DFT results

TaTe5 (No. 63) by rev-vdW-DF2 → enthalpy of formation -0.14 eV atom⁻¹
YBrF2 (R-3m) by r2SCAN → volume per atom 18.1 Å³/atom
high-temperature clinoenstatite (MgSiO3) (No. 15) by a fit to the RPA's screening (on r²SCAN's bands) → inverse screening length 1.43 Å⁻¹
Sr3B2N4 (No. 221) by r²SCAN+rVV10 → volume per atom 16.3 Å³/atom
orthorhombic MgGeN2 (Pna21), (100) surface by r2SCAN → surface energy σ 1.84 J/m2
BiSb3O4Br4 (No. 38), (010)-oriented surface by r²SCAN+rVV10 → surface energy σ 0.44 J/m2
CaRh2Si (No. 62) by r2SCAN → average formation energy E_f for a vacancy set 1.23 eV
In3AlP4 (No. 115) by r2SCAN → density 4.23 g/cm^3, ΔE vs. competing phases 13 meV/atom, cohesion energy 3.50 eV atom⁻¹
Mn3Sn2Ge (No. 191) by r2SCAN → saturation magnetization 0.81 T, magnitude of the spin polarisation of the Fermi-level density of states 26 %, energetic preference for ferromagnetism over the lowest-lying alternative ordering 7 meV per magnetic atom
Zr6TlAl (P4/mmm) by r2SCAN → enthalpy of formation -0.23 eV atom⁻¹
In4Se5S (No. 12) by r²SCAN+rVV10 → density 5.86 g/cm^3, ΔE vs. competing phases 65 meV/atom, cohesion energy 3.34 eV atom⁻¹, electronic DOS g(EF) 0.01 per eV per atom
La3Co4Si4 (No. 217) by r2SCAN → modulus of rigidity (G) 65 GPa, elastic modulus (E) 161 GPa
InGaN2 (No. 122) by HSE06 → theoretical Eg (direct) 1.50 eV, theoretical electronic band gap Eg with SOC included 1.50 eV; vs lab value: In0.5Ga0.5N (alloy, wurtzite, P63mc): band gap 1.75 eV (film, 295 K, optical absorption)
Bi5Zr2O12 (C2/m), (10-1) surface by r²SCAN+rVV10 → surface energy σ 0.48 J/m2
M'-YTaO4 (P2/c), Ba on Y's site by r²SCAN, against HSE06's band edges → acceptor level above the VBM 0.91 eV, ionisation energy of the defect's deepest level with respect to the closer band edge 0.91 eV, photon energy ħω_max at the maximum of the defect emission band 3.62 eV, classical capture barrier 2.86 eV
Mg2Mn2Nb2O9 (No. 165), ion: Cu, by: interstitial, directions: 1 by HSE06 (on a learned potential's structures, which DFT didn't relax again where its forces were small, with any size correction from that potential's own relaxations, and in HSE06's lattice) (remark: here with no correction for the supercell's size) → HSE06-calculated migration energy Em of Cu_i along the easiest route 0.536 eV
BaMn2Ge2 (No. 139), (105)-oriented surface by r2SCAN → E_vac − EF 3.00 eV
Zn3SeS2 (No. 9) by r2SCAN → electronic contribution to the dielectric constant from r2SCAN 5.75
La27MnIr17 (No. 1), (01-1)-oriented surface by r2SCAN → surface energy σ 0.77 J/m2
Mg3In2Se6 (No. 146) by r²SCAN+rVV10 → net magnetic moment μ 0.00 μB per atom
Bi7AuGe8Te20 (No. 8), (112)-oriented surface by r²SCAN+rVV10 → surface energy σ 0.37 J/m2
CaZn2N2 (P-3m1) by r2SCAN → theoretical band-gap energy 1.14 eV; vs lab value: band gap 1.98 eV (trigonal, isostructural to CaMg2N2, ceramic, 10 K, photoluminescence)
Fe3Sb2O4Br4 (No. 64) by r²SCAN+rVV10 → density 4.77 g/cm^3, ΔE vs. competing phases 56 meV/atom, cohesion energy 4.02 eV atom⁻¹
Zr3PtC (Cmcm), (011) surface by the study of adsorption in HSE06 (starting from r²SCAN+rVV10's structures) → ΔE_ads(CO) at the HSE06 level -2.87 eV